Relaxed structures from a DFT study of interstitial Mn in BN (P63/mmc)

They can include metastable forms and reference structures, such as a clean host or a free molecule. Learned potentials proposed many of the starting structures, and made any amorphous part.

A periodic cell (B48MnN48, charge -3, net moment 2 μB), relaxed in DD-RSH-CAM with forces of up to 0.15 eV/Å left:
97
Lattice="3.7508 -6.4965 6.5286 -7.5016 0 6.5286 -5.001 -8.662 0" pbc="T T T"
B -5.034 -7.211 1.681
N -2.501 -5.774 1.706
B -3.765 -5.046 1.74
B -1.253 -5.044 1.679
N -3.755 -3.603 1.71
N -1.245 -3.603 1.735
B -1.264 -0.699 1.676
B -2.504 -7.228 1.76
N -5.002 -5.734 1.793
B -2.508 -2.873 1.762
B 0.014 -2.872 1.814
N -2.532 -1.459 1.83
N -3.727 -7.955 1.903
B -3.725 -9.4 1.957
N 0.03 -1.458 2.01
N -6.282 -7.913 2.11
N -0.011 -7.217 4.748
N 1.218 -5.038 4.749
B -3.76 -12.287 4.832
N -2.498 -11.558 4.835
B -8.743 -7.929 4.848
B 0 -5.764 4.788
B -6.265 -3.609 4.827
B -5.007 -1.42 4.772
N -5.01 -11.547 4.921
B -7.5 -10.096 4.904
B -5.001 -10.106 4.924
B -2.495 -10.121 4.891
N -8.745 -9.373 4.859
N -6.249 -9.383 4.949
N -3.745 -9.388 4.95
N -1.25 -9.385 4.854
B -6.248 -7.938 4.898
B -3.748 -7.943 4.943
B -1.242 -7.936 4.853
N -7.497 -7.212 4.939
N -2.5 -7.216 4.928
B -7.5 -5.773 4.894
B -5.001 -5.779 4.921
B -2.507 -5.771 4.917
N -6.247 -5.059 4.896
N -3.756 -5.046 4.931
N -1.264 -5.049 4.883
B -3.762 -3.597 4.908
B -1.256 -3.607 4.915
N -5.005 -2.877 4.856
N -2.506 -2.881 4.927
N -4.994 -7.22 4.951
Mn 3.623 -6.525 6.556
N -6.245 -12.273 8.148
B -7.495 -11.556 8.127
N -7.494 -10.112 8.12
N -5.001 -10.103 8.129
B -6.249 -9.381 8.105
N -6.257 -7.943 8.092
N -3.751 -7.938 8.117
B -7.501 -7.219 8.138
B -2.503 -7.221 8.138
N -5 -5.772 8.118
N -2.498 -5.776 8.112
B -3.749 -5.057 8.136
N -3.743 -3.612 8.121
B -4.989 -11.55 8.177
N -2.505 -10.093 8.184
B -8.744 -9.391 8.2
B -3.751 -9.376 8.152
B -1.252 -9.379 8.195
N -8.747 -7.946 8.194
N -1.257 -7.94 8.174
B -5.003 -7.216 8.184
N -7.501 -5.774 8.159
B -6.246 -5.051 8.17
B -1.241 -5.061 8.172
N -6.242 -3.612 8.227
B -4.99 -2.892 8.217
N -3.752 -12.261 8.271
B -2.494 -11.539 8.265
N -9.973 -10.122 8.308
B 0.002 -7.227 8.274
N -0.004 -5.775 8.268
B -3.736 -13.719 8.408
N -5.04 -7.242 10.871
N -8.726 -13.697 11.039
B -7.48 -14.415 11.109
B -6.238 -7.93 11.106
B -8.742 -12.29 11.234
N -2.478 -7.196 11.154
N -6.224 -13.699 11.265
B -6.243 -12.267 11.312
N -7.495 -11.545 11.3
B -7.491 -10.105 11.325
B -4.991 -10.106 11.29
N -6.254 -9.389 11.251
N -3.748 -9.416 11.271
N -4.996 -11.551 11.365
B -3.801 -7.928 11.382
B -5.005 -5.819 11.399

A periodic cell (B48MnN48, charge +3, net moment 2 μB), relaxed in DD-RSH-CAM:
97
Lattice="3.7508 -6.4965 6.5286 -7.5016 0 6.5286 -5.001 -8.662 0" pbc="T T T"
N -6.229 -7.954 1.55
N -3.77 -7.953 1.552
B -2.465 -7.2 1.574
N -2.499 -5.776 1.609
B -1.24 -5.057 1.61
N -1.249 -3.607 1.617
B 0.002 -2.924 1.588
N -0.001 -1.421 1.571
N -5.001 -5.764 1.73
B -3.741 -5.043 1.674
N -3.749 -3.61 1.67
B -2.505 -2.9 1.676
N -2.508 -1.448 1.73
B -3.704 -9.413 1.766
B -5 -7.164 1.756
B -1.294 -0.748 1.774
N 1.24 -5.046 4.8
B -3.761 -12.254 4.86
N -2.501 -11.55 4.909
N -5.003 -11.545 4.875
B -7.497 -10.113 4.904
B -5.002 -10.102 4.889
B -2.502 -10.098 4.908
N -8.754 -9.382 4.916
N -6.253 -9.384 4.867
N -3.75 -9.383 4.871
N -1.253 -9.381 4.924
B -8.736 -7.94 4.857
B -6.248 -7.94 4.879
B -3.751 -7.938 4.89
B -1.26 -7.94 4.916
N -7.5 -7.219 4.857
N -5.001 -7.218 4.857
N -2.502 -7.219 4.894
N 0.001 -7.217 4.921
B -7.501 -5.775 4.853
B -4.997 -5.774 4.88
B -2.504 -5.776 4.898
B -0.02 -5.775 4.866
N -6.252 -5.055 4.862
N -3.75 -5.052 4.896
N -1.253 -5.053 4.887
B -6.241 -3.624 4.855
B -3.744 -3.614 4.909
B -1.252 -3.61 4.89
N -5.003 -2.884 4.917
N -2.5 -2.888 4.907
B -4.969 -1.463 4.954
Mn 3.75 -6.496 6.527
B -3.784 -13.694 8.1
N -6.252 -12.269 8.147
N -3.75 -12.272 8.136
B -5.009 -11.542 8.145
N -8.753 -7.939 8.132
B -7.492 -7.216 8.138
N -7.501 -5.775 8.13
N 0.001 -5.774 8.137
B -6.251 -5.059 8.146
B -1.257 -5.044 8.15
N -6.252 -3.607 8.145
B -7.5 -11.547 8.164
B -2.512 -11.534 8.199
N -7.5 -10.104 8.167
N -5.001 -10.104 8.158
N -2.501 -10.103 8.192
B -8.733 -9.381 8.188
B -6.249 -9.382 8.156
B -3.754 -9.382 8.174
B -1.252 -9.381 8.201
N -6.25 -7.938 8.16
N -3.753 -7.938 8.197
N -1.253 -7.938 8.197
B -5.003 -7.217 8.164
B -2.505 -7.217 8.175
B -0.016 -7.215 8.197
N -5.002 -5.773 8.183
N -2.501 -5.774 8.187
B -3.751 -5.053 8.164
N -3.751 -3.611 8.179
B -4.993 -2.902 8.194
N -9.993 -10.111 8.254
B -7.46 -14.409 11.28
N -6.245 -13.709 11.324
N -3.75 -9.392 11.324
B -3.752 -7.993 11.297
B -5.049 -5.744 11.288
B -6.248 -12.257 11.378
N -7.504 -11.549 11.437
N -5.004 -11.546 11.383
B -7.513 -10.099 11.444
B -5.012 -10.114 11.379
N -6.253 -9.381 11.444
N -8.752 -13.735 11.483
B -8.755 -12.232 11.466
B -6.287 -7.957 11.479
N -4.983 -7.203 11.501
N -2.524 -7.202 11.504

A periodic cell (B48MnN48, charge +3, net moment 4 μB), relaxed in DD-RSH-CAM with forces of up to 0.10 eV/Å left:
97
Lattice="3.7508 -6.4965 6.5286 -7.5016 0 6.5286 -5.001 -8.662 0" pbc="T T T"
B -2.481 -7.206 1.729
N -2.5 -5.775 1.701
B -1.246 -5.055 1.667
B -3.744 -5.045 1.732
N -3.749 -3.61 1.692
N -1.249 -3.61 1.698
B -2.503 -2.896 1.73
B -0.001 -2.909 1.721
N -6.246 -7.943 1.796
N -3.757 -7.942 1.807
N -5.002 -5.764 1.796
N -2.509 -1.448 1.793
N -0.001 -1.437 1.801
B -3.718 -9.402 1.912
B -5.001 -7.177 1.916
B -1.285 -0.741 1.913
N 1.242 -5.048 4.744
B -3.754 -12.262 4.832
B -8.744 -7.941 4.821
N -0.001 -7.218 4.848
B -0.01 -5.777 4.826
B -6.246 -3.615 4.817
B -4.983 -1.454 4.811
N -5.001 -11.549 4.896
N -2.5 -11.548 4.857
B -7.502 -10.109 4.904
B -5.002 -10.107 4.927
B -2.501 -10.102 4.904
N -8.753 -9.384 4.856
N -6.252 -9.383 4.913
N -3.753 -9.382 4.918
N -1.252 -9.381 4.902
B -6.255 -7.938 4.922
B -3.754 -7.937 4.939
B -1.256 -7.94 4.9
N -7.503 -7.216 4.878
N -5.004 -7.216 4.923
N -2.504 -7.217 4.926
B -7.504 -5.772 4.863
B -5.003 -5.771 4.917
B -2.504 -5.773 4.921
N -6.253 -5.051 4.88
N -3.752 -5.051 4.923
N -1.251 -5.053 4.894
B -3.749 -3.61 4.902
B -1.251 -3.61 4.904
N -5.001 -2.885 4.853
N -2.5 -2.887 4.914
Mn 3.75 -6.495 6.527
N -6.253 -12.269 8.14
B -7.502 -11.547 8.149
N -5.001 -10.105 8.131
B -6.249 -9.383 8.133
B -3.75 -9.386 8.137
N -6.249 -7.939 8.127
N -3.749 -7.94 8.131
B -4.999 -7.219 8.114
B -2.498 -7.219 8.132
N -5 -5.775 8.135
N -2.5 -5.773 8.141
B -6.252 -5.055 8.149
B -3.751 -5.05 8.126
B -1.251 -5.048 8.15
B -3.77 -13.702 8.243
N -3.752 -12.271 8.201
B -5.004 -11.546 8.152
B -2.507 -11.541 8.236
N -7.502 -10.103 8.16
N -2.5 -10.105 8.174
B -8.743 -9.38 8.228
B -1.249 -9.384 8.191
N -8.752 -7.938 8.206
N -1.25 -7.94 8.175
B -7.497 -7.216 8.154
B -0.009 -7.215 8.232
N -7.5 -5.775 8.152
N 0.001 -5.773 8.198
N -6.252 -3.609 8.196
N -3.752 -3.608 8.158
B -4.999 -2.894 8.221
N -9.995 -10.109 8.31
B -7.467 -14.415 11.14
B -3.752 -7.979 11.137
B -5.035 -5.755 11.142
N -4.995 -7.214 11.246
N -8.752 -13.72 11.253
N -6.243 -13.709 11.261
B -6.25 -12.26 11.324
B -8.752 -12.247 11.332
B -5.009 -10.111 11.322
N -3.751 -9.392 11.258
B -6.272 -7.95 11.324
N -2.507 -7.213 11.257
N -7.504 -11.547 11.356
N -5.003 -11.547 11.362
B -7.507 -10.102 11.387
N -6.253 -9.381 11.352

A periodic cell (B48MnN48, charge +1), relaxed in DD-RSH-CAM:
97
Lattice="3.7508 -6.4965 6.5286 -7.5016 0 6.5286 -5.001 -8.662 0" pbc="T T T"
N -6.244 -7.943 1.637
N -3.756 -7.944 1.637
B -2.486 -7.21 1.622
N -2.5 -5.775 1.624
B -1.246 -5.054 1.62
B -3.749 -5.046 1.647
N -3.751 -3.608 1.644
N -1.249 -3.609 1.624
B -2.503 -2.891 1.648
B 0.001 -2.902 1.621
N 0.001 -1.435 1.637
B -3.725 -9.398 1.692
B -5 -7.19 1.692
N -5.001 -5.762 1.672
N -2.512 -1.448 1.673
B -1.274 -0.735 1.692
B -3.758 -12.263 4.882
N -5.004 -11.546 4.889
N -2.501 -11.548 4.902
B -7.5 -10.106 4.9
B -5.003 -10.104 4.9
B -2.503 -10.101 4.905
N -8.754 -9.384 4.899
N -6.251 -9.382 4.894
N -3.752 -9.383 4.897
N -1.251 -9.384 4.909
B -8.745 -7.939 4.878
B -6.25 -7.939 4.895
B -3.749 -7.939 4.9
B -1.255 -7.941 4.903
N -7.5 -7.218 4.882
N -5 -7.22 4.89
N -2.5 -7.217 4.895
N -0.002 -7.217 4.899
B -7.499 -5.774 4.881
B -5 -5.777 4.892
B -2.504 -5.773 4.895
B -0.01 -5.772 4.879
N -6.249 -5.053 4.885
N -3.753 -5.052 4.895
N -1.254 -5.051 4.889
N 1.237 -5.044 4.853
B -6.25 -3.615 4.878
B -3.749 -3.611 4.899
B -1.254 -3.608 4.893
N -5.002 -2.886 4.899
N -2.502 -2.885 4.899
B -4.989 -1.451 4.903
N -7.5 -5.774 8.145
B -6.25 -5.054 8.149
B -3.764 -13.705 8.152
N -6.252 -12.27 8.155
N -3.75 -12.271 8.155
B -7.5 -11.548 8.161
B -5.003 -11.547 8.155
B -2.503 -11.539 8.176
N -9.99 -10.112 8.2
N -7.497 -10.105 8.165
N -5.002 -10.106 8.159
N -2.503 -10.101 8.169
B -8.742 -9.386 8.174
B -6.248 -9.382 8.159
B -3.754 -9.381 8.162
B -1.252 -9.383 8.173
N -8.753 -7.94 8.155
N -6.253 -7.938 8.159
N -3.751 -7.938 8.164
N -1.254 -7.939 8.171
B -7.5 -7.217 8.15
B -5.002 -7.218 8.154
B -2.503 -7.216 8.159
B -0.009 -7.218 8.176
N -5.002 -5.775 8.158
N -2.5 -5.772 8.16
N 0.001 -5.773 8.155
B -3.751 -5.054 8.153
B -1.252 -5.05 8.154
N -6.252 -3.608 8.152
N -3.748 -3.612 8.164
B -4.994 -2.893 8.172
B -7.479 -14.422 11.361
N -8.754 -13.721 11.416
N -6.242 -13.707 11.381
B -8.754 -12.254 11.434
B -6.249 -12.265 11.406
N -7.505 -11.548 11.43
N -5.001 -11.55 11.41
B -7.505 -10.102 11.434
B -5.004 -10.111 11.406
N -6.252 -9.381 11.429
N -3.752 -9.394 11.382
B -3.753 -7.966 11.362
B -6.268 -7.946 11.431
N -4.997 -7.213 11.416
N -2.509 -7.213 11.417
B -5.028 -5.759 11.361
Mn -3.751 -6.495 13.055

A periodic cell (B48MnN48, charge +1, net moment 4 μB), relaxed in DD-RSH-CAM with forces of up to 0.21 eV/Å left:
97
Lattice="3.7508 -6.4965 6.5286 -7.5016 0 6.5286 -5.001 -8.662 0" pbc="T T T"
B -2.483 -7.211 1.711
N -5.001 -5.761 1.724
N -2.502 -5.775 1.673
B -1.249 -5.055 1.652
B -3.751 -5.046 1.685
N -3.752 -3.607 1.663
N -1.251 -3.609 1.678
B -2.505 -2.893 1.7
B -0.001 -2.902 1.707
N -6.257 -7.946 1.797
N -3.745 -7.948 1.794
B -5.001 -7.194 1.766
N -2.51 -1.448 1.763
N 0.002 -1.444 1.797
B -3.719 -9.397 1.883
B -1.279 -0.734 1.861
B -3.756 -12.262 4.84
B -8.744 -7.94 4.838
N -0.004 -7.216 4.849
B -0.013 -5.773 4.832
N 1.237 -5.044 4.76
B -6.252 -3.615 4.85
B -4.985 -1.451 4.819
N -5.003 -11.548 4.894
N -2.501 -11.548 4.861
B -7.499 -10.109 4.903
B -5.001 -10.106 4.924
B -2.501 -10.102 4.903
N -8.75 -9.384 4.86
N -6.251 -9.384 4.918
N -3.752 -9.383 4.918
N -1.251 -9.383 4.901
B -6.251 -7.94 4.922
B -3.752 -7.939 4.929
B -1.256 -7.94 4.895
N -7.501 -7.218 4.89
N -5.002 -7.219 4.924
N -2.503 -7.217 4.915
B -7.5 -5.775 4.882
B -5.002 -5.776 4.913
B -2.504 -5.774 4.91
N -6.251 -5.054 4.892
N -3.753 -5.053 4.913
N -1.254 -5.052 4.887
B -3.75 -3.611 4.898
B -1.253 -3.609 4.901
N -5.002 -2.886 4.862
N -2.502 -2.887 4.909
Mn 3.75 -6.495 6.527
N -6.251 -12.269 8.145
N -5 -10.104 8.14
B -6.249 -9.382 8.144
B -3.751 -9.381 8.141
N -6.25 -7.938 8.139
N -3.75 -7.938 8.13
B -5 -7.217 8.124
B -2.502 -7.216 8.132
N -5.002 -5.773 8.135
N -2.502 -5.772 8.136
B -3.752 -5.051 8.13
B -3.768 -13.705 8.235
N -3.75 -12.27 8.193
B -7.499 -11.547 8.152
B -5.002 -11.546 8.156
B -2.501 -11.541 8.204
N -7.499 -10.105 8.166
N -2.502 -10.102 8.162
B -8.74 -9.383 8.221
B -1.253 -9.382 8.172
N -8.749 -7.94 8.204
N -1.252 -7.938 8.164
B -7.497 -7.217 8.159
B -0.009 -7.217 8.216
N -7.502 -5.774 8.152
N -0.003 -5.774 8.194
B -6.252 -5.053 8.151
B -1.253 -5.048 8.151
N -6.251 -3.608 8.193
N -3.749 -3.608 8.159
B -4.996 -2.894 8.213
N -9.99 -10.112 8.293
B -7.473 -14.423 11.193
B -5.034 -5.759 11.17
N -8.754 -13.713 11.256
N -6.242 -13.708 11.291
B -8.753 -12.255 11.346
N -3.752 -9.396 11.329
B -3.751 -7.963 11.288
B -6.269 -7.944 11.342
N -5.007 -7.209 11.259
N -2.496 -7.21 11.257
B -6.249 -12.263 11.354
N -7.502 -11.548 11.375
N -5.001 -11.55 11.391
B -7.504 -10.102 11.402
B -5.003 -10.11 11.368
N -6.252 -9.38 11.38

A periodic cell (B48MnN48, charge -3, net moment 2 μB), relaxed in DD-RSH-CAM:
97
Lattice="3.7508 -6.4965 6.5286 -7.5016 0 6.5286 -5.001 -8.662 0" pbc="T T T"
B -3.791 -9.373 1.62
N -2.497 -5.763 1.737
B -3.746 -5.038 1.725
B -1.246 -5.044 1.731
N -3.746 -3.598 1.678
B -2.51 -7.212 1.776
N -4.996 -5.744 1.779
N -1.249 -3.616 1.83
B -2.498 -2.879 1.8
N -3.74 -7.903 1.932
B -4.987 -7.185 1.94
B 0.006 -2.873 1.881
N -2.518 -1.451 1.912
N -6.241 -7.913 2.049
N 0.001 -1.472 2.137
B -1.261 -0.724 2.165
B -5.008 -1.412 4.701
N -8.741 -9.368 4.843
N -1.248 -9.377 4.843
B -8.744 -7.927 4.832
N -0.009 -7.208 4.755
B 0.01 -5.757 4.821
N 1.237 -5.038 4.82
B -6.265 -3.602 4.758
N -5.003 -2.873 4.802
B -3.753 -12.283 4.883
N -2.493 -11.549 4.866
B -7.503 -10.092 4.942
B -2.495 -10.111 4.896
B -1.241 -7.928 4.853
N -7.493 -7.21 4.924
N -2.499 -7.21 4.935
B -7.497 -5.768 4.86
B -5.002 -5.772 4.917
B -2.502 -5.765 4.922
N -6.245 -5.054 4.858
N -3.755 -5.043 4.917
N -1.257 -5.044 4.909
B -3.765 -3.591 4.892
B -1.253 -3.601 4.947
N -2.506 -2.876 4.942
N -5.005 -11.547 4.975
B -4.997 -10.105 4.974
N -6.248 -9.379 5.026
N -3.745 -9.381 4.975
B -6.247 -7.936 4.971
B -3.744 -7.939 4.955
N -4.996 -7.216 4.973
Mn 3.232 -7.013 6.695
N -6.236 -12.272 8.123
B -7.492 -11.548 8.114
B -4.986 -11.546 8.139
N -7.494 -10.106 8.111
N -4.992 -10.102 8.103
N -2.494 -10.094 8.13
B -6.247 -9.381 8.09
B -3.743 -9.372 8.118
N -6.253 -7.941 8.075
N -3.743 -7.934 8.087
N -1.241 -7.937 8.123
B -7.504 -7.216 8.136
B -2.493 -7.216 8.115
N -4.993 -5.768 8.102
N -2.487 -5.771 8.093
B -3.743 -5.05 8.119
N -3.737 -3.608 8.117
N -3.736 -12.263 8.214
B -2.487 -11.533 8.214
N -9.989 -10.11 8.197
B -8.762 -9.39 8.162
B -1.242 -9.377 8.152
N -8.752 -7.936 8.176
B -4.998 -7.213 8.15
N -7.495 -5.771 8.178
N 0.018 -5.773 8.246
B -1.232 -5.057 8.151
B -6.242 -5.04 8.172
N -6.243 -3.604 8.226
B -4.992 -2.873 8.183
B -3.724 -13.707 8.329
B 0.009 -7.225 8.264
N -5.045 -7.228 10.879
N -2.459 -7.193 11.022
B -7.482 -14.424 11.1
N -8.719 -13.693 11.127
B -6.241 -7.922 11.073
N -6.228 -13.698 11.249
B -4.982 -10.098 11.217
N -6.249 -9.383 11.203
N -3.743 -9.409 11.165
B -8.736 -12.285 11.262
B -6.239 -12.264 11.291
N -7.488 -11.538 11.293
N -4.991 -11.545 11.318
B -7.488 -10.096 11.3
B -3.769 -7.913 11.356
B -4.976 -5.825 11.464

A periodic cell (B48MnN48, charge -2, net moment 3 μB), relaxed in DD-RSH-CAM:
97
Lattice="3.7508 -6.4965 6.5286 -7.5016 0 6.5286 -5.001 -8.662 0" pbc="T T T"
Mn -4.952 -8.639 0.062
B -3.728 -9.334 1.665
B -4.949 -7.224 1.676
B -3.761 -5.05 1.748
B -1.261 -5.053 1.706
N -3.76 -3.604 1.681
N -1.258 -3.608 1.714
B -2.513 -2.888 1.72
N -2.5 -5.767 1.785
N -5.001 -5.745 1.766
B -0.009 -2.875 1.754
N -2.528 -1.455 1.766
N -6.269 -7.955 1.885
B -2.511 -7.223 1.922
N -0.021 -1.449 1.89
B -1.275 -0.735 1.91
N -3.711 -7.917 2.178
N 1.231 -5.04 4.735
B -5.013 -1.449 4.73
B -3.758 -12.261 4.817
N -2.512 -11.539 4.816
N -8.759 -9.384 4.85
B -8.763 -7.927 4.843
B -0.003 -5.769 4.839
B -6.249 -3.618 4.798
N -4.999 -2.899 4.801
N -5.008 -11.544 4.902
B -7.513 -10.097 4.902
B -5.004 -10.098 4.915
B -2.508 -10.101 4.876
N -6.256 -9.38 4.937
N -3.754 -9.382 4.928
N -1.25 -9.381 4.891
B -6.252 -7.935 4.916
B -3.749 -7.937 4.867
B -1.249 -7.939 4.908
N -7.498 -7.215 4.894
N -5.002 -7.217 4.936
N -2.492 -7.214 4.949
N 0.005 -7.215 4.866
B -7.501 -5.776 4.872
B -5 -5.78 4.902
B -2.499 -5.776 4.931
N -6.248 -5.056 4.88
N -3.749 -5.055 4.915
N -1.251 -5.048 4.91
B -3.752 -3.612 4.88
B -1.254 -3.604 4.906
N -2.504 -2.885 4.905
N -6.247 -12.276 8.134
B -7.497 -11.552 8.142
B -4.993 -11.559 8.147
N -4.999 -10.11 8.125
B -6.249 -9.387 8.137
B -3.752 -9.383 8.118
N -6.253 -7.941 8.126
N -3.758 -7.939 8.095
N -1.26 -7.941 8.132
B -5.007 -7.216 8.097
B -2.506 -7.217 8.125
N -5.006 -5.772 8.103
N -2.501 -5.775 8.1
B -3.749 -5.052 8.128
B -6.257 -5.042 8.148
N -3.743 -3.612 8.131
N -3.748 -12.277 8.194
B -2.486 -11.55 8.217
N -7.49 -10.11 8.171
N -2.507 -10.1 8.153
B -1.256 -9.383 8.161
B -7.511 -7.22 8.191
B -0.011 -7.225 8.209
N -7.503 -5.771 8.184
N -0.005 -5.781 8.199
B -1.25 -5.059 8.153
N -6.254 -3.601 8.187
B -4.991 -2.873 8.202
B -3.747 -13.728 8.276
N -9.97 -10.119 8.281
B -8.749 -9.391 8.254
N -8.743 -7.94 8.296
N -8.783 -13.693 11.083
B -3.724 -7.961 11.125
N -2.497 -7.252 11.076
B -5.009 -5.74 11.133
N -3.75 -9.403 11.241
N -4.996 -7.215 11.209
N -6.231 -13.7 11.327
B -8.767 -12.275 11.255
B -6.249 -12.285 11.343
N -7.508 -11.549 11.346
B -4.999 -10.113 11.321
B -6.247 -7.939 11.323
N -4.997 -11.548 11.365
B -7.504 -10.113 11.383
N -6.25 -9.382 11.353
B -7.513 -14.442 11.536

A periodic cell (B48MnN48, charge -2, net moment 3 μB), relaxed in HSE06:
97
Lattice="3.7508 -6.4965 6.5286 -7.5016 0 6.5286 -5.001 -8.662 0" pbc="T T T"
Mn -0.032 -0.02 0.035
B -3.744 -9.303 1.608
B -4.931 -7.254 1.624
N -4.994 -5.767 1.663
B -3.758 -5.059 1.7
B -1.258 -5.051 1.693
N -3.76 -3.611 1.654
N -1.256 -3.606 1.685
B -2.514 -2.891 1.692
B -0.006 -2.871 1.707
N -2.532 -1.459 1.736
N -6.26 -7.953 1.832
N -2.496 -5.768 1.772
N -0.015 -1.443 1.833
B -1.276 -0.737 1.837
B -2.507 -7.222 1.927
N -3.705 -7.914 2.2
B -3.757 -12.26 4.833
N -2.509 -11.538 4.825
N 1.231 -5.038 4.773
B -6.249 -3.617 4.813
N -4.998 -2.897 4.809
B -5.012 -1.445 4.762
N -5.007 -11.541 4.902
B -7.51 -10.096 4.906
B -5.002 -10.096 4.913
B -2.507 -10.1 4.881
N -8.757 -9.383 4.877
N -6.254 -9.379 4.932
N -3.753 -9.381 4.922
N -1.249 -9.381 4.898
B -8.764 -7.928 4.893
B -6.25 -7.933 4.918
B -3.747 -7.936 4.851
B -1.247 -7.938 4.92
N -7.498 -7.216 4.906
N -5.001 -7.216 4.928
N 0.006 -7.213 4.89
B -7.501 -5.777 4.884
B -5 -5.78 4.901
B -2.498 -5.775 4.934
B -0.002 -5.766 4.865
N -6.248 -5.057 4.88
N -3.749 -5.055 4.911
N -1.252 -5.046 4.919
B -3.752 -3.612 4.88
B -1.254 -3.602 4.909
N -2.504 -2.884 4.906
N -2.49 -7.213 4.952
N -6.248 -12.275 8.134
B -4.992 -11.558 8.137
B -7.498 -11.549 8.134
N -4.999 -10.11 8.121
N -2.504 -10.109 8.129
B -6.248 -9.385 8.135
B -3.749 -9.386 8.113
B -1.255 -9.388 8.143
N -6.25 -7.939 8.127
N -3.757 -7.941 8.101
N -1.262 -7.944 8.13
B -5.003 -7.214 8.102
B -2.507 -7.217 8.127
N -5.005 -5.77 8.104
N -2.504 -5.774 8.108
B -1.252 -5.058 8.15
B -6.255 -5.039 8.136
B -3.751 -5.046 8.125
N -6.253 -3.597 8.149
N -3.747 -3.604 8.12
B -4.997 -2.861 8.149
B -3.744 -13.729 8.238
N -3.747 -12.28 8.159
B -2.481 -11.562 8.16
N -9.984 -10.1 8.181
N -7.493 -10.106 8.159
B -8.753 -9.384 8.216
B -7.506 -7.217 8.191
B -0.013 -7.227 8.196
N -7.5 -5.769 8.181
N -0.005 -5.781 8.189
N -8.74 -7.936 8.29
N -2.493 -7.242 11.139
N -8.772 -13.695 11.158
B -3.726 -7.957 11.198
N -4.998 -7.217 11.24
B -5.006 -5.744 11.21
B -8.762 -12.276 11.296
B -4.998 -10.114 11.349
N -3.75 -9.405 11.278
N -6.236 -13.704 11.434
B -6.25 -12.288 11.4
N -4.998 -11.55 11.389
N -7.505 -11.549 11.385
B -7.502 -10.113 11.405
N -6.249 -9.383 11.379
B -6.247 -7.939 11.355
B -7.521 -14.449 11.634
